r²SCAN+rVV10 gives ZrMo31S64 [P-6m2] a volume of 18.1 Å³ per atom.
DFT (r2SCAN) gives TiIrO4 [Cmmm] a volume of 10.6 Å³ per atom.
DFT (r2SCAN) gives GdCl3 [Cmcm] a volume of 25.4 Å³ per atom. Experimentally, GdCl3 (P63/m) has a volume of 24.09 Å³/atom (diffraction).
HSEsol gives Ag8Al7HfTe16 [I-4] a volume of 30.2 Å³ per atom.
DFT (r2SCAN) predicts that TaMn2Pt9 [P4/mmm] has a volume of 15.2 Å³ per atom.
r²SCAN+rVV10 predicts that SrMg [Pm-3m] has a volume of 36.5 Å³ per atom.
DFT (r2SCAN) predicts that Ca3Ag3Ga8 [Immm] has a volume of 19.4 Å³ per atom.
DFT (r2SCAN) predicts that Na4MgF6 [R-3c] has a volume of 12.1 Å³ per atom.
DFT (r2SCAN) predicts that NaCuO2 (sodium cuprate(III)) [C2/m] has a volume of 11.4 Å³ per atom. When it is measured, the volume is 11.44 Å³/atom (diffraction).
DFT (r2SCAN) gives farringtonite trimagnesium phosphate [P2_1/c] a volume of 12.1 Å³ per atom. As measured, it has a volume of 12.24 Å³/atom (296 K, diffraction).
r²SCANh predicts that Ba15SrTe8O40 [P1] has a volume of 15.7 Å³ per atom.
r²SCAN+rVV10 gives In3Te2Se2 [R-3m] a volume of 28.2 Å³ per atom.
DFT (r2SCAN) gives Ti5N4 [P-3m1] a volume of 10.4 Å³ per atom.
DFT (r2SCAN) gives ZrTe4 [P2_1/m] a volume of 35.8 Å³ per atom.
DFT (r2SCAN) gives Sc16AlGe15O56 [R-3m] a volume of 10.1 Å³ per atom.
HSEsol gives K8Ag8YBi7Cl40 [P-1] a volume of 30.7 Å³ per atom.
r²SCAN+rVV10 predicts that YRu2CP [Cmcm] has a volume of 14.4 Å³ per atom.
DFT (r2SCAN) gives BaLaCuTe3 [Pnma] a volume of 34.0 Å³ per atom. Experimentally, it has a volume of 32.60 Å³/atom (diffraction).
hybrid DFT (HSE06) predicts that AgCdGaSe3 [Cm] has a volume of 26.5 Å³ per atom.
DFT (r2SCAN) predicts that permingeatite (Cu3SbSe4) has a volume of 22.7 Å³ per atom. In the lab, Cu3SbSe4 (I-42m) shows a volume of 22.59 Å³/atom (diffraction).
DFT (r2SCAN) gives Ta2C (tantalum hemicarbide) [Pbcn] a volume of 13.8 Å³ per atom. Measurements on Ta2C (P-3m1) find a volume of 13.77 Å³/atom (293 K, diffraction).
r²SCAN+rVV10 gives BiCuTe2 [P3m1] a volume of 29.1 Å³ per atom.
r²SCAN+rVV10 predicts that TiGa15Bi8P8 [C2] has a volume of 25.1 Å³ per atom.
r²SCAN+rVV10 gives Mg2CdSe3 [I-4m2] a volume of 26.8 Å³ per atom.